DFT results

Within r2SCAN, Zr3LaSi4 in No. 6 (-1.5% biaxial strain parallel to (001)) is found to have a volume of 19 Å³/atom.
Cd5Se4Te in No. 119 was studied in PET-OMat-S (machine-learned potential), where its elastic constant C44 equals 21.19 GPa, its Poisson's ratio (Hill average) equals 0.340, its longitudinal speed of sound in a polycrystal equals 3.411 km/s, its transverse speed of sound in a polycrystal equals 1.681 km/s and its elastic Debye temperature equals 178.6 K.
Within r2SCAN+rVV10, Cu2AgCo in No. 123 (at 5 gigapascals) is found to have a net moment of 0.5 μB/atom.
Within PBE+SOC, TiAsCl in No. 156 (remark: doubtful) is found to have a mean electron mass of 3.24 m_e.
ScTaFe4 in P-6m2 (spins ferromagnetic) was studied in PBEsol (remark: doubtful), where its net moment equals 0.8 μB/atom.
Ti2CaSrO6 in No. 121 (-1.5% biaxial strain parallel to (001)) was studied in optB88-vdW (remark: doubtful), where its hole mass (harmonic mean over directions) equals 1.241 m_e.
CsSnI2Br in P4/mmm (+2.4% biaxial strain in the (001) plane) was studied in revPBE, where its volume equals 51 Å³/atom.
Within WC, Al3PAs2 in No. 156 (+0.5% biaxial strain parallel to (0001)) is found to have a calculated band gap of 1.3 eV.
Within MACE-MPA-0 (machine-learned potential), Al4NiCoRu2 in No. 65 (-1% biaxial strain parallel to (001)) is found to have an energy relative to the unstrained cell of 2.798 meV/atom and a mean in-plane stress, positive in tension of -3.525 GPa.
RuCo3Si8 in C2/m was studied in PET-OMat-S (machine-learned potential), where its lowest optical phonon at the zone centre (negative if imaginary) equals 44.49 cm⁻¹.
Within rVV10, cubic TaKO3 (ε_[111] = -1.5%, uniaxial) is found to have a volume of 13 Å³/atom. Experimentally, unstrained TaKO3 (Pm-3m) has a volume of 12.69 Å³/atom (298 K, diffraction).
Within MEAM (force field), TiN (+1% [110] uniaxial strain, lateral dimensions fixed) is found to have a lowest optical phonon at the zone centre (negative if imaginary) of 530.0 cm⁻¹.
ZnMgO2 in No. 12 was studied in PBEsol, where its shortest distance from O to its first shell of neighbours equals 2.092 Å and its longest distance from O to its first shell of neighbours equals 2.145 Å.
Within PBE, LiPF6 in No. 148 (+1% biaxial strain parallel to (0001)) (remark: doubtful) is found to have a hole mass (harmonic mean over directions) of 7.443 m_e.
Within r2SCAN, In2S3 in R-3c is found to have a calculated smallest direct gap of 1.357 eV. In the lab, In2S3 (β, I41/amd) shows a smallest direct gap of 2.03 eV (300 K, optical).
InGaSSe in P-6m2 (-1% uniaxial strain along [0001]) was studied in SevenNet-0+D3(BJ) (machine-learned potential), where its lowest optical phonon at the zone centre (negative if imaginary) equals 19.31 cm⁻¹.